r²SCAN+D4 predicts that BaMgOPo (space group No. 186) (+1% biaxial strain in the (0001) plane) has an average volume per atom of 28.6 Å³ per atom.
GGA-PBEsol predicts that Ta₆NiPt₃ (space group No. 38) has a mean density of states in a window of roughly ±0.2 eV centred on EF of 0.769 states/eV per atom.
B1WC predicts that Mg₂Cd₃Se₃Te₂ (space group No. 160) (-1.2% uniaxial strain along [0001]) has a calculated Eg (direct) of 1.247 eV.
r²SCAN gives Ti6InBi (space group P-6m2) (remark: doubtful: the cell and its end members may not have kept one structure) a mixing energy relative to Ti₃In and Ti₃Bi in the P63/mmc structure of -8.501 meV per atom.
LDA gives AgAlO2 (space group Pna21) (-3.6% biaxial strain in the (001) plane) a calculated Eg (direct) of 0.975 eV.
MACE-MPA-0 (machine-learned potential) gives RbScZnBr₆ (space group No. 149) an isotropic shear modulus μ (Hill approximation) of 5.38 GPa, a Young's modulus (Voigt–Reuss–Hill average) of 14.18 GPa, a c11 of 29.59 GPa, a c12 of 13.36 GPa, a c13 of 7.73 GPa and a c33 of 12.72 GPa.
MN12-SX gives K₂PbI₄ (space group No. 12) a calculated band gap Eg of 3.34 eV.
HSE predicts that fergusonite LuNbO4 (space group C2/c) has a calculated band gap Eg of 5.30 eV.
bond-order (force field) gives wurtzite CdTe (space group P63mc) (+1.5% shear strain between [11-20] and [1-100]) (remark: without LO-TO splitting) an ω_max(Γ) of 185 cm⁻¹. Experiment gives unstrained CdTe (F-43m) a highest zone-centre phonon of 141 cm⁻¹ (Raman scattering).
GGA-PBEsol predicts that NaAgPtCl₆ (space group No. 149) (remark: doubtful) has a me* of 1.80 m0.
GGA-PBEsol gives Ca₂SSe (space group No. 166) a directionally averaged long-wavelength refractive index of 2.355 and a ne − no of -0.006.
HSE predicts that Li₃N (space group No. 221) (+1.5% uniaxial strain along [001]) has a calculated band gap Eg of 1.65 eV. When unstrained Li3N (P6/mmm) is measured, the band gap is 2.2 eV (300 K).
PET-OMat-S (machine-learned potential) predicts that Ba₃Ti₂S₇ (space group No. 139) has a wavenumber of the lowest-lying optical phonon at the Brillouin zone centre (negative if imaginary) of -114.3 cm⁻¹.
HSEsol gives MgRh₅ (space group No. 189) a mean density of states in a window of roughly ±0.2 eV centred on EF of 0.572 states/eV per atom.
HSE gives LuCuO₂ (space group No. 166) (+2% biaxial strain in the (10-10) plane) (remark: without LO-TO splitting) an ω_max(Γ) of 651 cm⁻¹.
r²SCAN+D3(BJ)-ATM+SOC gives Ti₃VAl₂C₂ (space group No. 156) an E_f of -0.77 eV per atom.
GGA-PBEsol predicts that Mo₂GeSi₃ (space group No. 38) has a wavenumber of the lowest-lying optical phonon at the Brillouin zone centre (negative if imaginary) of 175.8 cm⁻¹.
HSE gives Sr2PbO4-type Cd₂SnO₄ (remark: without LO-TO splitting) an ω_max(Γ) of 624 cm⁻¹.
LDA gives Hf₃ZrN₄ (space group No. 65) an average volume per atom of 11.2 Å³ per atom.
r²SCAN gives Li₂NaTaS₄ (space group No. 111) (+4.5% biaxial strain in the (001) plane, other dimensions held) a calculated band gap Eg of 3.53 eV.
r²SCAN+rVV10 predicts that HfZrS₄ (space group No. 10) has a calculated Eg (direct) of 1.380 eV.
HSE predicts that Cu₄Zr₂Se₃S₃ (space group No. 8) (-4.5% biaxial strain in the (001) plane) has a calculated band gap Eg of 0.88 eV.
LDA predicts that SrPd₂In (space group No. 194) (+1% uniaxial strain along [11-20]) has a mean density of states in a window of roughly ±0.2 eV centred on EF of 0.448 states/eV per atom, an energy relative to the unstrained structure of 0.487 meV per atom and a longitudinal stress in uniaxial tension (+) or compression (−) of 0.850 GPa.
HSE gives Ag5Si (space group Amm2) a calculated band gap Eg of 0.00 eV.
r²SCAN+rVV10 gives WVSe₃Te (space group No. 156) (on the lattice of WMoSe3Te) a mean density of states in a window of roughly ±0.4 eV centred on EF of 0.237 states/eV per atom, a spin polarization near EF of -19.80 % and a largest local magnetic moment (spin contribution) of 1.140 μ_B.
r²SCAN predicts that Au₄InSn₃ (space group No. 25) has an average volume per atom of 22.7 Å³ per atom.
r²SCAN gives Na₂Li₂TiO₄ (space group No. 12) (remark: doubtful) a hole eff. mass (directional harmonic avg.) of 1.327 m0.
r²SCAN-L predicts that YCuGa₅ (space group No. 123) has a calculated band gap Eg of 0.00 eV.
PET-OMat-S (machine-learned potential) predicts that Ba₂PtAu (space group No. 38) (on the lattice of Ca2PtAu) has a wavenumber of the lowest-lying optical phonon at the Brillouin zone centre (negative if imaginary) of 64.46 cm⁻¹.
PET-OMat-S (machine-learned potential) predicts that Sc₃RuAg₂ (space group No. 123) has an average volume per atom of 19.0 Å³ per atom.
HSE gives Sc₂Ag₂AlGa (space group No. 38) a calculated band gap Eg of 0.00 eV.
GGA-PBEsol gives Rb₂ThBr₂I₄ (space group No. 12) an average volume per atom of 42.6 Å³ per atom.